Computed values

compound & symmetry & case & theory & volume [Å³/atom] & expt. \\
\hline
NbRhCu$_4$ & F-43m, #216 & - & r2SCAN+rVV10 & 12.5 & - \\
ordered Ge$_{0.625}$Si$_{0.375}$ & Cm, #8 & +2% biaxial strain in the (010) plane & mBEEF & 22.1 & - \\
ScAlSb$_2$S$_6$ & R3m, #160 & - & PET-OMAD-S+D3(BJ) (machine-learned potential) & 20.3 & - \\
Hf$_2$Nb$_2$C$_3$N & Pmmm, #47 & - & MS-PBEl & 11.7 & - \\
Ga$_3$AlPAs$_3$ & Amm2, #38 & +0.75% biaxial strain in the (001) plane & HSE & 22.5 & - \\
LiAlSi & F-43m, #216 & - & PET-MAD-S 1.6 (machine-learned potential) & 17.2 & volume = 17.38 Å³/atom (diffraction) \\
Au$_6$TeSe$_6$ & R-3m, #166 & - & HSE & 23.7 & - \\
Co$_3$Si$_2$ & R-3m, #166 & - & MACE-MPA-0 (machine-learned potential) & 12.0 & - \\
B4 MgSe & - & - & SevenNet-0+D3(BJ) (machine-learned potential) & 26.0 & - \\
MnFe$_3$Ni$_2$Ge$_2$ & Fmmm, #69 & - & GGA-PBEsol & 11.5 & - \\
Cd$_2$HgSeTe$_2$ & Cm, #8 & - & DFT-LDA & 31.3 & - \\
Cd$_2$HfZn$_3$ & P4/mmm, #123 & - & mBEEF & 17.8 & - \\
K$_2$PbSnBi$_2$ & P3m1, #156 & - & HSE & 39.6 & - \\
RuCuSn & P4/nmm, #129 & - & GGA-PBEsol & 15.1 & - \\
NbS & Cm, #8 & - & PET-OMat-S (machine-learned potential) & 16.9 & NbS (P-6m2): volume = 15.55 Å³/atom (diffraction) \\
AuAgF6 & R-3 & - & DFT-LDA & 14.9 & - \\